Computed values

| Compound | Space group | System | Functional | Remark | Result | experiment |
|---|---|---|---|---|---|---|
| tetragonal ordered Mg0.5Cd0.25Zn0.25Te | P-4m2 | +3% biaxial strain in the (110) plane | N12-SX | - | theoretical lowest direct band-gap energy E_dir 2.236 eV | - |
| HfZr3O8 | Pm | - | AM05 | - | reciprocal of the direction-averaged inverse hole effective mass 1.156 m0 | - |
| trigonal Ga3P2N | P3m1 | - | PBEsol | - | theoretical Eg 0.00 eV | - |
| trigonal AgAlS2 | P3m1 | - | SCAN | doubtful: it includes the strain energy of another functional's geometry | energy per atom referenced to the R-3m structure 26.13 meV per atom | - |
| 3R-CuInO2 | - | - | LDA | - | average volume per atom 13.3 Å^3/atom | volume = 13.60 Å³/atom (diffraction) |
| La3AlS | Pm-3m | - | M06-SX | - | theoretical Eg 0.00 eV | - |
| tetragonal LaYAl2 | P4/mmm | - | r²SCAN+SOC | doubtful | mean carrier speed at the Fermi energy 4.852 10⁵ m/s | - |
| tetragonal Ca2SrTi2O7 | I4/mmm | - | BEEF-vdW | - | reciprocal of the direction-averaged inverse hole effective mass 1.365 m0 | - |
| tetragonal BaNi2P2 | I4/mmm | at 4.5 GPa | HSE06 | - | lowest zone-centre optic mode frequency (negative when imaginary) 69.93 1/cm | - |
| rhombohedral ordered ScAsS0.5Te2.5 | R3m | - | rVV10 | - | average volume per atom 28.3 Å^3/atom | - |
| tetragonal LaTa2Ir2 | I4/mmm | - | PET-MAD-S 1.6 (machine-learned potential) | - | formation energy per atom -0.61 eV atom⁻¹ | - |
| trigonal ordered Mg0.5Zn0.5S0.75Se0.25 | P3m1 | +2% uniaxial strain along [11-20], other dimensions held | r²SCAN | - | average nearest-neighbor distance ⟨dNN⟩ 2.391 Å; minimum first-shell distance around Zn 2.345 Å; largest Zn–ligand distance in the first coordination shell 2.468 Å | - |